Computed values

When orthorhombic WPbO₅ (Amm2) is calculated with DFT-PBEsol, the V/N is 15.0 Å³ per atom.
When tetragonal VRu₂Hf₂N₅ (I4/mmm) (keeping the Hf₂Ti₂VN₅ lattice) is calculated with DFT-PBEsol, the net magnetization is 0.09 μB/atom.
We ran PW91 on hexagonal tantalum phosphide (P6̄m2) (remark: without LO-TO splitting) and found that its highest phonon wavenumber at q = 0 (without LO–TO splitting) is 358 cm⁻¹. Experimentally, TaP (I41md) has a highest zone-centre phonon of 411 cm⁻¹ (single crystal, Raman at room temperature).
We ran HSE06@PBE on orthorhombic NaKGeAs₂ (Ima2) and found that its theoretical direct gap E_g,dir is 1.384 eV.
We ran DFT-PBE on trigonal In₆PAs₃Sb₂ (P3m1) (-1.2% equibiaxial strain in (0001)) and found that its E_strain is 3.233 meV atom⁻¹ and its average in-plane stress (σ_xx + σ_yy)/2 (tensile > 0) is -1.213 GPa.
When cubic boron nitride is calculated with HSE03, the theoretical direct gap E_g,dir is 10.26 eV. When BN (hexagonal (h-BN), P63/mmc) is measured, the smallest direct gap is 6.45 eV (film, doped, 300 K, photocurrent excitation spectroscopy).
We ran DFT (LDA) on tetragonal WVO₅ (I4mm) (keeping the ZrWO₅ lattice) and found that its N(E) within ~0.2 eV of E_F is 0.426 states/eV per atom.
We ran DFT (LDA) on YScPb (I4/mmm) (-0.75% biaxial strain in the (001) plane) and found that its N(E) within ~0.2 eV of E_F is 1.405 states/eV per atom.
We ran r2SCAN+rVV10 on hexagonal RbO (P6̄2m) (keeping the KO lattice) and found that its theoretical direct gap E_g,dir is 2.816 eV.
We ran DFT-PBEsol on BaCu2S2 (I4/mmm) and found that its V/N is 18.3 Å³ per atom. Measurements on BaCu2S2 (Pnma) find a volume of 19.67 Å³/atom (diffraction).
We ran PW91 on ZrV2N3 (I4/mmm) and found that its N(E) within ~0.2 eV of E_F is 0.663 states/eV per atom.
When tetragonal NiPt₂Ru (P4/mmm) is calculated with DFT-PBE (remark: doubtful), the average v_F is 2.598 10⁵ m/s.